Simulation summary

According to HSE06, TiO$_{2}$(10-11) (P3$_{1}$21) (3.9 Å thick film) has a computed direct band gap of 4.276 eV. Experimentally, bulk TiO2 (anatase, I41/amd) has a smallest direct gap of 3.5 eV.
According to r2SCAN, SnGe$_{2}$N$_{4}$ (P2$_{1}$/m) has a computed direct band gap of 1.603 eV.
At the PBEsol level, Ag$_{2}$CuIn(11-20) (P3m1) (4.5 Å thick film) shows an E$_{surf}$ of 0.89 J m-2.
According to SevenNet-0 (machine-learned potential), Bi substituting for Ge (4-fold site) in Ge3Si3N8 (Imm2) (1 in 6) has a substitutional energy of 3.50 eV.
At the PBE level, ordered K$_{0.25}$Na$_{0.75}$ (Fm-3m) shows a B$_{0}$ of 7 GPa.
According to PBE, BaSrRu$_{2}$O$_{6}$ (Amm2) has an electronic DOS in a window of about ±0.4 eV centered on the Fermi energy of 0.613 states/eV per atom, a spin polarisation of the electronic states near the Fermi level of -3.48 % and a maximum local spin moment of 0.255 μB.
At the PBEsol level, GaAlB$_{2}$N$_{4}$ (Cm) shows a hole eff. mass (directional harmonic avg.) of 0.689 m₀, a shear modulus (VRH average) of 164.5 GPa and an aggregate Young's modulus Y (VRH) of 407.5 GPa.
At the PBE level, TiVO$_{4}$(010) (Cmmm) (6.6 Å thick film) shows a mean nearest-neighbour (NN) spacing of 1.845 angstrom, a slab thickness between the outermost nuclei of 5.883 angstrom and a minimum interatomic distance of 1.776 angstrom.
According to PBE+D3(BJ), a sheet of Ga2TeSe (P3m1) (1 layer) has a mean nearest-neighbour (NN) spacing of 2.518 angstrom, a thickness d from the bottommost to the topmost atom of 4.920 angstrom and a cell length a of 3.931 angstrom.
According to PBEsol, the (010) surface of LiSr2Ge3 (Pnnm) (11.7 Å film) has an E$_{surf}$ of 0.42 J m-2.
According to r2SCAN, LaY5Al2O12 (Cm) has a cell volume per atom of 13.4 Å³/atom.
At the PBE level, PbSnS$_{2}$(10-10) (R-3m) (7.3 Å thick film) shows an E$_{surf}$ of 0.23 J m-2.
According to PBEsol, a neutral missing In atom (v$_{In}$) in corundum-type In$_{2}$O$_{3}$ (R-3c) (calculated in a cell of 30 atoms) has a net spin magnetization integrated over the cell of 2.999 μB and a maximum local spin moment of 0.484 μB.
At the r2SCAN level, cattierite (CoS$_{2}$) shows an electronic DOS in a window of about ±0.4 eV centered on the Fermi energy of 0.322 states/eV per atom, a spin polarisation of the electronic states near the Fermi level of 99.95 % and a maximum local spin moment of 1.049 μB. In experiments on it, the ordered moment is 0.85 μB (for Co, neutron diffraction).
According to RPBE, Be$_{3}$ZnSTe$_{3}$ (R3m) has an electron effective mass of 0.26 m₀.
According to PBEsol, In replacing Sn (In$_{Sn}$) (next to 2 S and 4 Se) in a sheet of Sn$_{2}$GeSSe$_{5}$ (16.7% In-doped) (remark: doubtful) has a work function of 5.91 eV.